Simulation summary

According to r2SCAN+U+rVV10, Tl3MnBr5 [C2/m] has a net magnetic moment μ of 0.00 μ_B/atom. According to r2SCAN+rVV10, CuAu3S2 [R-3m] has a ρ of 8.67 g cm⁻³, an energy above the lowest-energy combination of other phases of 78 meV per atom and a cohesive energy of the solid of 3.67 eV atom⁻¹. According to r2SCAN linear response, Monte Carlo, Ca3Mn2O7 [I4/mmm] has an AFM transition temperature T_N from linear-response Jij of 128 K. Measurements on Ca3Mn2O7 (Cmc21) find a Néel temperature of 112 K (from the magnetic susceptibility, on a polycrystal). According to r2SCAN+U fit to orders, TiVF6 [P312] (transition: Curie) has a paramagnetic Curie temperature θp by total-energy mapping of magnetic orders of 112 K, a magnon bandwidth from energy mapping of 26 meV and a magnon stiffness by total-energy mapping analysis of 111 meV Å². According to GGA-PBE, thallium dilead pentabromide [I4/mcm] has a ρ of 6.29 g cm⁻³, an energy above the lowest-energy combination of other phases of 19 meV per atom and a cohesive energy of the solid of 2.76 eV atom⁻¹. At the r2SCAN meta-GGA level, K2MoF6 [I4/mmm] shows a formation enthalpy of -2.92 eV atom⁻¹. According to r2SCAN+rVV10, MnIrAs [P-62m] has a computed band-gap energy of 0.00 eV. According to r2SCAN meta-GGA, Na2Mn(SO4)F2 [P-1] has an average volume per atom of 12.6 Å³/atom. According to r2SCAN+U, K2CuMnF6 [Cmmm] has a net magnetic moment μ of 0.00 μ_B/atom. At the r2SCAN meta-GGA level, Er3NiAl2Si3 [Amm2] shows a formation enthalpy of -0.73 eV atom⁻¹. According to GGA-PBE, Ca2MnAs2 [Ibam] has a computed band-gap energy of 0.94 eV. At the GGA-PBE level, Na5MgSiAs [P-6m2] shows a ρ of 2.05 g cm⁻³, an energy above the lowest-energy combination of other phases of 26 meV per atom, a cohesive energy of the solid of 2.02 eV atom⁻¹ and a density of states at the Fermi level of 0.00 per eV per atom. According to r2SCAN meta-GGA, La2Fe2S5 [Cmc21] has a net magnetic moment μ of 0.00 μ_B/atom. According to GGA-PBE, Ti3PdO [Pm-3m] has a maximum local moment m_max of 0.15 μ_B, a magnetic polarization J of 0.13 T, an absolute DOS spin polarization at EF of 42 % and an energy of the lowest non-ferromagnetic order relative to the ferromagnetic state of 3 meV per magnetic atom. At the r2SCAN meta-GGA level, NaSr2NI2 [P-3m1] shows a net magnetic moment μ of 0.00 μ_B/atom. According to r2SCAN meta-GGA, TiFe4B8 [Immm] has a formation enthalpy of -0.31 eV atom⁻¹. At the r2SCAN meta-GGA level, Ba2AlAsO6 [Fm-3m] shows an average volume per atom of 11.8 Å³/atom. According to r2SCAN meta-GGA, Th3MnSb4N2 [P4/nmm] has an average volume per atom of 24.5 Å³/atom. At the an optimally tuned hybrid (PBE-based) level, layered perovskite strontium pyroniobate [Cmc21] shows a tuned percentage of short-range HF exchange of 22.7 % and a mean-square spread of the Wannier orbital chosen for optimal tuning of 1.26 Å². According to r2SCAN meta-GGA, Na5AgPdF8 [Immm] has a computed band-gap energy of 1.37 eV. According to HSE06 hybrid DFT, rock-salt yttrium antimonide [Fm-3m] has a computed band-gap energy of 0.00 eV. At the HSE06 hybrid DFT level, zinc aluminum selenide [I-42m] shows a computed band-gap energy of 3.07 eV. In the lab, ZnAl2Se4 (I-4) shows a band gap of 3.68 eV (single crystal, 10 K, direct, from A exciton series limit, E||c, excitonic reflection spectra). At the r2SCAN meta-GGA level, Rh3Zn4 [I4/mmm] shows an average volume per atom of 13.3 Å³/atom. According to r2SCAN meta-GGA, manganese dioxide [Pbcn] has a formation enthalpy of -1.99 eV atom⁻¹. Measurements on MnO2 (pyrolusite, P42/mnm) find a formation enthalpy of -520.9 kJ/mol (298 K). At the r2SCAN meta-GGA level, Nb4BeB3 [Pmm2] shows a ρ of 7.26 g cm⁻³, an energy above the lowest-energy combination of other phases of -3 meV per atom, a cohesive energy of the solid of 6.73 eV atom⁻¹ and a density of states at the Fermi level of 0.24 per eV per atom. At the r2SCAN+rVV10 level, AgHgI3 [Cc] shows a ρ of 6.11 g cm⁻³, an energy above the lowest-energy combination of other phases of 9 meV per atom and a cohesive energy of the solid of 1.95 eV atom⁻¹. At the the Bethe-Salpeter equation (on r2SCAN's bands) level, lithium metaborate [Pna21] shows a lowest singlet exciton binding energy from the Bethe–Salpeter equation of 1.429 eV, a splitting between the lowest singlet and the lowest bright exciton of 195 meV, an E(first non-dark singlet) − E(S1) of 195 meV and a singlet–triplet exchange splitting of the lowest exciton of 249.6 meV. At the r2SCAN meta-GGA level, Ir3B2 [P63/mmc] shows a formation enthalpy of -0.18 eV atom⁻¹. According to r2SCAN+rVV10, alpha-platinum(IV) oxide [P-3m1] has a ρ of 11.10 g cm⁻³ and a cohesive energy of the solid of 4.54 eV atom⁻¹. When PtO2 (P-3m1) is measured, the density is 10.2 g/cm³. According to r2SCAN+rVV10, Lu2CSe [P63/mmc] has a density of states at the Fermi level of 0.025 per eV per atom. At the r2SCAN+U with independent particles and HSE06's gap, where absorption reaches 1 per μm level, nickel orthotellurate [R-3] (gap: HSE06, wavelength: 589, thickness: 500) (remark: by direct transitions alone, 0.74 eV above the indirect gap) shows a photon energy at which the absorption coefficient reaches 1 μm⁻¹ of 4.32 eV. At the HSE06 hybrid DFT level, Rb2CoO3 [Cmcm] shows a computed direct gap Eg^dir of 3.10 eV and a ρ of 3.82 g cm⁻³.